DFT results

BEEF-vdW run on monoclinic Sr₂CaPbTe₄ in P2/m, +0.5% [001] uniaxial strain finished: energy relative to the unstrained cell = 0.122 meV/atom, uniaxial stress, positive in tension = 0.216 GPa
HSE06 run on rhombohedral Pb₄ZnSe₂Te₃ in R3m (remark: doubtful: two programs disagree under PBEsol) finished: lattice constant c = 56.00 Å
PBEsol run on Y2BiO2 in I4/mmm (remark: without LO-TO splitting) finished: highest zone-center phonon = 535 cm⁻¹
WC run on alpha-Pt₂Si, (100) plane strained biaxially by +1.2% finished: calculated band gap = 0.00 eV
HSE06 run on Co3N in P6322, +1.5% uniaxial strain along [0001] (remark: doubtful: the cell isn't fully relaxed) finished: density of states within about 0.2 eV of the Fermi level = 0.146 states/eV per atom, spin polarisation near the Fermi level = -45.02 %, largest spin moment on one atom = 2.101 μB, energy relative to the unstrained cell = 66.50 meV/atom, uniaxial stress, positive in tension = 2.864 GPa
r2SCAN run on Sr2RuInO6 in Fm-3m (remark: not the ground state) finished: lowest optical phonon at the zone centre (negative if imaginary) = -168.8 cm⁻¹
LDA run on orthorhombic RuCu₂Al in Pmmm finished: volume = 12.1 Å³ per atom
PET-OMAD-S (machine-learned potential) run on tetragonal Ag₂CuNbTe₄ in P4̄2m finished: shear modulus (Hill average) = 13.11 GPa, Young's modulus (Hill average) = 33.26 GPa, elastic constant C11 = 47.47 GPa, elastic constant C12 = 12.73 GPa, elastic constant C13 = 11.84 GPa, elastic constant C33 = 47.31 GPa
r2SCAN run on monoclinic Cd₂Zn₂SeTe₃ in Cm finished: electron effective mass = 0.10 electron masses
optB88-vdW run on trigonal HfNbSi₂C₄ in P3m1 finished: calculated band gap = 0.00 eV
LDA run on trigonal V₂PtS₂Se₄ in P3m1 (remark: doubtful: it includes the strain energy of another functional's geometry) finished: formation energy = -0.57 eV per atom
MEAM (force field) run on TiN, (111) plane strained biaxially by +2% (remark: without LO-TO splitting) finished: highest zone-center phonon = 525 cm⁻¹
WC run on Zn5CdTe5Se in Cm (remark: doubtful: it includes the strain energy of another functional's geometry) finished: energy of mixing from Cd6Te5Se and Zn6Te5Se in the Cm structure = 11.19 meV/atom
HSE06 run on rhombohedral CaZn₂SO₆ in R3̄ finished: calculated smallest direct gap = 4.734 eV
PET-MAD-S 1.6+D3(BJ) (machine-learned potential) run on hexagonal KPbSb in P6₃mc finished: bulk modulus = 22 GPa
HSE06 run on RbNa2CuO2 in Pnnm finished: formation energy = -1.10 eV per atom
DD-r²SCANH run on BaTa2O6 in P-31m, +0.8% biaxial strain in the (0001) plane finished: calculated smallest direct gap = 6.948 eV; vs observed: unstrained BaTa2O6 (tetragonal, P4/mbm): band gap 3.8 eV
DSH run on rhombohedral Sc₂SbAsO₆ in R3m, +1.6% (101̄0) biaxial strain, out-of-plane dimension fixed finished: calculated smallest direct gap = 6.313 eV
OFR2 run on CaNiF6 in R-3 finished: volume = 12.4 Å³ per atom
PBEsol run on orthorhombic GaAlPSb in Pmc2₁ finished: formation energy = -0.25 eV per atom
PBEsol run on tetragonal AgCd₂InS₄ in I4̄2m, 6 GPa finished: volume = 22.4 Å³ per atom
MN12-L run on CsMg2Cd2As3 in Pmmm finished: calculated band gap = 0.82 eV
HSE06 run on monoclinic CsRbCdCa₂O₄ in Cm finished: calculated band gap = 2.85 eV
PBEsol run on orthorhombic BaCu₂HfS₄ in I222, lattice parameters set to BaCu₂HfSe₄ values (remark: without LO-TO splitting) finished: highest zone-center phonon = 351 cm⁻¹
Stillinger-Weber (force field) run on ZnSe, 1 GPa (remark: without LO-TO splitting) finished: highest zone-center phonon = 343 cm⁻¹; vs observed: ZnSe (zinc blende, F-43m) at ambient pressure: highest zone-centre phonon 205 cm⁻¹ (powder, 300 K, Raman scattering)
r2SCAN run on rhombohedral MgScSe₂ in R3̄m finished: lowest optical phonon at the zone centre (negative if imaginary) = 132.8 cm⁻¹, resistivity from phonons at 300 K (in the basal plane) = 41.75 μΩ cm, resistivity from phonons at 300 K (along c) = 68.92 μΩ cm, electron-phonon coupling constant λ = 0.409, electrons' mean free path at 300 K = 3.841 nm
r2SCAN run on monoclinic Ge₅Si₃ in Cm, (010) plane strained biaxially by -1% (remark: without LO-TO splitting) finished: highest zone-center phonon = 419 cm⁻¹
r2SCAN run on monoclinic MoV₂N in C2/m finished: mean distance from the Mo site to its 2 nearest neighbours = 2.161 Å
PET-OMAD-S (machine-learned potential) run on monoclinic CdZn₃S₃Te in Cm finished: volume = 22.6 Å³ per atom
r2SCAN run on hexagonal AuInSn in P6₃mc finished: resistivity from phonons at 300 K (in the basal plane) = 23.14 μΩ cm, resistivity from phonons at 300 K (along c) = 31.50 μΩ cm, electron-phonon coupling constant λ = 1.097, electrons' mean free path at 300 K = 4.323 nm
HSE06 run on hexagonal NaO in P6₃/mmc, 1.5 GPa finished: calculated smallest direct gap = 3.999 eV
PET-MAD-S 1.6+D3(BJ) (machine-learned potential) run on MgBiSbF8 in Cm finished: volume = 13.9 Å³ per atom